- BaC2 (C2/m): GGA-PBEsol me* 0.60 m_0
- Sr2TeI2 (R-3m): vdW-DF-cx harmonic mean of the directional hole effective masses 0.577 m_0, G_VRH 10.52 GPa, Hill-averaged Young's modulus 26.92 GPa, c11 38.78 GPa, c12 11.96 GPa
- Ti3Mo4 (I4/mmm), -0.8% biaxial strain in the (001) plane: HSEsol volume 15.4 Å3/atom
- Nb4MoGa (P4/mcc), cell parameters taken from Hf4MoGa: r²SCAN DOS within ~0.4 eV of EF 1.119 states/eV per atom, c11 152.9 GPa, c12 85.20 GPa, c13 68.10 GPa, c33 178.5 GPa, c44 -29.13 GPa
- Zr4Pd5In (P4/mmm), under uniaxial strain of +2% in the [110] direction, other dimensions fixed: vdW-DF2 DOS within ~0.2 eV of EF 1.029 states/eV per atom
- orthorhombic-I ZrO2, (001) plane strained biaxially by +1.6%, remaining dimensions unchanged: r2SCANh calculated direct band gap 5.165 eV [observed: unstrained ZrO2 (monoclinic, P21/c): smallest direct gap 5.3 eV (electron energy loss spectroscopy)]
- MgCd3Zn2Te6 (P3m1): WC harmonic mean of the directional hole effective masses 0.239 m_0
- pyrite IrS2: LDA+SOC DOS within ~0.4 eV of EF 0.680 states/eV per atom
- half-Heusler UPtSn: r²SCAN (remark: doubtful) G_VRH 39.70 GPa, Hill-averaged Young's modulus 107.2 GPa, c11 167.9 GPa, c12 94.61 GPa, c44 41.90 GPa, Hill-averaged Poisson ratio 0.350
- NiCoSi (P4/nmm): MACE-MPA-0 (machine-learned potential) G_VRH 38.54 GPa, Hill-averaged Young's modulus 108.1 GPa, c11 213.7 GPa, c12 144.2 GPa, c13 158.1 GPa, c33 360.6 GPa
- Cr3Re4 (I4/mmm): r2SCAN+rVV10 calculated E_gap 0.00 eV
- EuCuAs (I41md): HSE DOS within ~0.2 eV of EF 0.092 states/eV per atom, spin polarisation near the Fermi level 99.27 %, largest atomic spin magnetic moment 6.689 μ_B [observed: EuCuAs (hexagonal BeZrSi-type, P63/mmc): ordered moment 6.95 μB (for Eu, 1.5 K, powder neutron diffraction)]
- MgBeCd2Te4 (P3m1): r2SCAN0 volume 31.3 Å3/atom
- Au2Ag6Bi (Immm): r²SCAN formation energy per atom 0.03 eV per atom
- RhPdIn2 (Fm-3m): r²SCAN B0 152 GPa
- SrNi2P2 (I4/mmm): GGA-PBEsol lowest optical phonon frequency at Γ (imaginary shown as negative) 91.05 cm⁻¹
- SnZnSe2 (P3m1), at 6 GPa: LC-ωPBE calculated direct band gap 4.646 eV
- Sb2O5 (Cmmm): WC (remark: doubtful: it includes the strain energy of another functional's geometry) energy relative to the C2/c phase 94.09 meV atom⁻¹
- Li3MoO3Br3 (R3): HSE density 3.739 g cm⁻³, mean nearest-neighbor separation 2.189 Å, lattice parameter a 6.133 Å, lattice parameter c 16.55 Å, mean bond length between the Br site and its 4 nearest neighbours 2.598 Å
- SrTi2HfO6 (P-6m2): GGA-PBEsol formation energy per atom -2.50 eV per atom
- SrCaAs4O8 (Cm): rev-vdW-DF2 onset energy of strong light absorption (abs. coeff. 10/μm) 3.577 eV, power reflection coefficient at 589 nm 14.24 %, refractive index at a wavelength of 589 nm 2.212, imaginary refractive index (589 nm) 0.000, refractive index at a wavelength of 193 nm 2.021, imaginary refractive index (193 nm) 1.135
- Ba2CaSeO6 (Fm-3m): GGA-PBEsol formation energy per atom -2.32 eV per atom
- HfCr2TiN2 (Pm), +0.75% shear deformation between [100] and [010]: MACE-MPA-0 (machine-learned potential) strain energy 0.225 meV atom⁻¹, shearing stress (τ) 0.756 GPa
- C3H12GaN (R3m), under an applied pressure of 8 GPa: DD-r2SCANH calculated direct band gap 8.472 eV